Within DFT (PBEsol), CuMn2BiSe4 [Cm] (-1% uniaxial strain parallel to [010]) is found to have a length of lattice vector a of 14.02 Å, a lattice parameter b of 4.079 Å, a c-axis lattice parameter of 6.682 Å, a ρ_calc of 6.080 g/cm^3, a mean nearest-neighbour distance of 2.454 Å and a min. Cu–1NN distance of 2.384 Å.
TiCo2Al [P4/mmm] was studied in DFT-LDA, where its net magnetic moment μ equals 0.07 μB per atom. Measurements on TiCo2Al (L2_1, Fm-3m) find a saturation moment per atom of 0.175 μB.
MnVO4 [Cmcm] (+3% uniaxial strain along [100], other dimensions held) was studied in DFT-LDA, where its net magnetic moment μ equals 0.34 μB per atom.
InN was studied in PBE+D3 (remark: doubtful), where its C44 equals 46.26 GPa, its Poisson's ratio (Voigt–Reuss–Hill average) equals 0.320, its empirically estimated Vickers hardness equals 7.950 GPa, its longitudinal wave speed c_L in a polycrystal equals 5.409 km s⁻¹, its polycrystalline transverse sound velocity equals 2.782 km s⁻¹ and its elastic-constant Debye temperature T_D equals 370.2 K. Experiment gives it a nanoindentation hardness of 8.8 GPa (295 K, nanoindentation on the basal faces) and a Debye temperature of 660 K (wurtzite, calorimetric, calorimetry). Experiment gives InN (P63mc) a C44 of 55 GPa (film, grazing-incidence inelastic x-ray scattering).